We ran PET-OMAD-S (machine-learned potential) on monoclinic Sc₄AlY₂N₇ (C2/m) and found that its volume is 11.7 Å³ per atom. When trigonal barium zinc oxide (P3₁21) is calculated with PBEsol, the volume is 16.8 Å³ per atom. Experiment gives it a volume of 16.84 Å³/atom (diffraction). When monoclinic BiCdS₂Br (C2/m) is calculated with revPBE, the volume is 27.3 Å³ per atom. In experiments on it, the volume is 24.94 Å³/atom (293 K, diffraction). When tetragonal ordered Mg₂Si₀.₅Ge₀.₅ (P4/mmm) is calculated with MACE-MPA-0 (machine-learned potential), the volume is 21.5 Å³ per atom. We ran PBEsol on orthorhombic PtPd₃S₄ (Fmmm) and found that its volume is 18.4 Å³ per atom. When CdHg3Se4 (P-43m) is calculated with PET-OMat-S (machine-learned potential), the volume is 30.6 Å³ per atom. We ran LDA on cubic LiNaO (F4̄3m) and found that its volume is 10.9 Å³ per atom. We ran PBEsol on AuAlTe2 (R3m) and found that its volume is 30.2 Å³ per atom. When W2Ag (Fmmm) is calculated with PBE, the volume is 16.6 Å³ per atom. We ran SevenNet-l3i5 (machine-learned potential) on SrCaGe (Pnma) and found that its volume is 31.0 Å³ per atom. Measurements on it find a volume of 30.77 Å³/atom (diffraction). We ran PET-OMat-S (machine-learned potential) on NiAs-type palladium monoantimonide and found that its volume is 21.1 Å³ per atom. In the lab, PdSb (P63/mmc) shows a volume of 20.10 Å³/atom (diffraction). We ran PBE on orthorhombic ZnRuB₄ (Pmm2) and found that its volume is 9.2 Å³ per atom. When GaAs (Cmc21) is calculated with LDA, the volume is 22.3 Å³ per atom. Experiment gives GaAs (F-43m) a volume of 22.59 Å³/atom (diffraction). When In2Si2O7 (C2/m) is calculated with PW91, the volume is 12.4 Å³ per atom. As measured, In2Si2O7 (C2/m) has a volume of 11.89 Å³/atom (300 K, diffraction). When orthorhombic zirconium orthogermanate (F222) is calculated with vdW-DF-C09, the volume is 12.8 Å³ per atom. As measured, ZrGeO4 (I41/a) has a volume of 10.41 Å³/atom (diffraction). When PdAg2 (C2/m) is calculated with MACE-MPA-0 (machine-learned potential), the volume is 17.0 Å³ per atom. When hexagonal MoTaC₂ (P6̄m2) is calculated with PBEsol, the volume is 10.7 Å³ per atom. When Al12P9Sb2As (Cm) is calculated with SevenNet-0 (machine-learned potential), the volume is 22.2 Å³ per atom. When Ta4InTe4Se4 (F-43m) is calculated with PET-OMat-S (machine-learned potential), the volume is 26.9 Å³ per atom. We ran PET-MAD-S 1.6 (machine-learned potential) on polar orthorhombic hafnium(IV) oxide (Pca2₁) and found that its volume is 11.1 Å³ per atom. As measured, HfO2 (P21/c) has a volume of 11.53 Å³/atom (diffraction). When SnGeSb4Se8 (Cm) is calculated with PBE+D3(BJ), the volume is 26.0 Å³ per atom. When orthorhombic ordered In₀.₅Ga₀.₅P (Pmn2₁) is calculated with PBEsol, the volume is 22.6 Å³ per atom. When low-cristobalite aluminium orthophosphate is calculated with MACE-MPA-0 (machine-learned potential), the volume is 16.0 Å³ per atom. In the lab, AlPO4 (P3221) shows a volume of 12.88 Å³/atom (298 K, diffraction). We ran PBE on InGa2N3 (Cm) and found that its volume is 13.1 Å³ per atom. We ran PBE on Sc2TaNbO8 (Cmmm) and found that its volume is 12.1 Å³ per atom. When orthorhombic sodium tetrabromogallate (Cmcm) is calculated with PBE+D3(BJ), the volume is 32.8 Å³ per atom. We ran MACE-MPA-0+D3(BJ) (machine-learned potential) on tolbachite (copper dichloride) (C2/m) and found that its volume is 22.0 Å³ per atom. As measured, it has a volume of 21.92 Å³/atom (diffraction). When Ru2PtCoAl2 (P4mm) is calculated with PET-OMat-S (machine-learned potential), the volume is 13.5 Å³ per atom. When HfSnO4 (P21/m) is calculated with PBE, the volume is 11.9 Å³ per atom. When tetragonal ordered Cd₀.₅Hg₀.₅Te (P4̄m2) is calculated with PET-MAD-S 1.6 (machine-learned potential), the volume is 35.4 Å³ per atom. We ran PET-OMat-S (machine-learned potential) on rhombohedral PdCo₃Si₄ (R3) and found that its volume is 11.7 Å³ per atom. When cubic ordered Ta₀.₂₅Nb₀.₇₅ (Fm3̄m) is calculated with PBE, the volume is 18.1 Å³ per atom.